Calculated properties

HISS run on tetragonal ordered Cd0.5Zn0.5PbSb2 [I-4] finished: electronic density of states near the Fermi level (within about 0.2 eV) = 0.015 states/eV per atom
DFT-HSE06 run on L12 Fe3Ga, biaxial ε∥ = +2%, (001) plane finished: electronic density of states near the Fermi level (within about 0.2 eV) = 0.443 states/eV per atom, electron spin polarization in an energy window around EF = -45.84 %, largest local spin magnetic moment μ_spin = 3.073 Bohr magnetons, energy relative to the unstrained structure = -12.74 meV/atom, average of the two in-plane principal stresses (tension taken as positive) = -3.593 GPa [experiment: unstrained Fe3Ga (Fm-3m): ordered moment 2.5 μB (for Fe)]
DFT-r2SCAN run on monoclinic ordered Sn0.4Si0.2Ge0.4 [Cm] finished: electronic density of states near the Fermi level (within about 0.2 eV) = 0.026 states/eV per atom, shear modulus (VRH average) = 40.09 GPa, Hill-averaged Young's modulus = 98.20 GPa, Poisson's ratio (Hill) = 0.225, hardness (Vickers, empirical estimate) = 6.053 GPa, vL (polycrystal) = 4.706 km/s
DFT-PBEsol run on rhombohedral Zr2Mo2C3 [R-3m] finished: electronic density of states near the Fermi level (within about 0.2 eV) = 0.379 states/eV per atom, shear modulus (VRH average) = 129.0 GPa, Hill-averaged Young's modulus = 331.8 GPa, elastic stiffness coefficient c11 = 452.8 GPa, elastic stiffness coefficient c12 = 112.8 GPa, elastic stiffness coefficient c13 = 192.9 GPa
rMS-RPBEl run on tetragonal Sc2PdCu [P4/mmm] finished: electronic density of states near the Fermi level (within about 0.2 eV) = 0.724 states/eV per atom, ⟨vF⟩ = 5.177 10⁵ m/s
DFT (LDA) run on tetragonal ordered Ta2Ge0.5Si0.5 [I422] finished: electronic density of states near the Fermi level (within about 0.2 eV) = 0.573 states/eV per atom
DFT (LDA) run on trigonal Pt2Cd [P-3m1], same cell size and shape as Pt2Ag finished: electronic density of states near the Fermi level (within about 0.2 eV) = 0.487 states/eV per atom, ⟨vF⟩ = 6.928 10⁵ m/s
DFT-HSE06 run on rhombohedral AgTlSe2 [R-3m], biaxially strained by +2.4% in the (11-20) plane, cell otherwise fixed (remark: doubtful: the cells may differ in a second way, such as a distortion that only some of them made, so their differences needn't come from the stated change) finished: electronic density of states near the Fermi level (within about 0.2 eV) = 0.098 states/eV per atom, energy relative to the unstrained structure = -6.957 meV/atom, average of the two in-plane principal stresses (tension taken as positive) = 1.073 GPa
SCAN+rVV10 run on CuInGe2O6 [R3] finished: electronic density of states near the Fermi level (within about 0.2 eV) = 0.646 states/eV per atom
DFT-r2SCAN run on CaZn2GaAl [I-4m2] finished: electronic density of states near the Fermi level (within about 0.2 eV) = 0.324 states/eV per atom, direction-averaged ωp = 6.439 eV, Drude plasma frequency for light polarized in the basal plane = 6.697 eV, c-axis unscreened plasma energy = 5.888 eV, direction-averaged ρλ = 11.61 10⁻¹⁶ Ω m², basal-plane ρλ = 11.04 10⁻¹⁶ Ω m²
MS-PBEl run on orthorhombic PdCuS2 [Pmna] finished: electronic density of states near the Fermi level (within about 0.2 eV) = 0.283 states/eV per atom
rVV10 run on Ba2Zn3Ag [R-3m] finished: electronic density of states near the Fermi level (within about 0.2 eV) = 0.884 states/eV per atom
MS-PBEl run on tetragonal Rh3Cu2In [P4/mmm], same cell size and shape as Rh3Zn2In finished: electronic density of states near the Fermi level (within about 0.2 eV) = 0.916 states/eV per atom, electron spin polarization in an energy window around EF = -28.71 %, largest local spin magnetic moment μ_spin = 0.797 Bohr magnetons
AM05 run on orthorhombic Zr2Co2Ag [Immm], biaxial ε∥ = +1.5%, (001) plane finished: electronic density of states near the Fermi level (within about 0.2 eV) = 0.877 states/eV per atom, electron spin polarization in an energy window around EF = -6.08 %, largest local spin magnetic moment μ_spin = 0.391 Bohr magnetons
DFT-HSE06 run on trigonal CoAu2AgIn [P3m1] finished: electronic density of states near the Fermi level (within about 0.2 eV) = 0.276 states/eV per atom, electron spin polarization in an energy window around EF = -9.26 %, largest local spin magnetic moment μ_spin = 2.045 Bohr magnetons
DFT-HSE06 run on rhombohedral Ta4W [R-3m], -3% [11-20] uniaxial strain finished: electronic density of states near the Fermi level (within about 0.2 eV) = 0.834 states/eV per atom, uniaxial stress (tension positive) = -6.495 GPa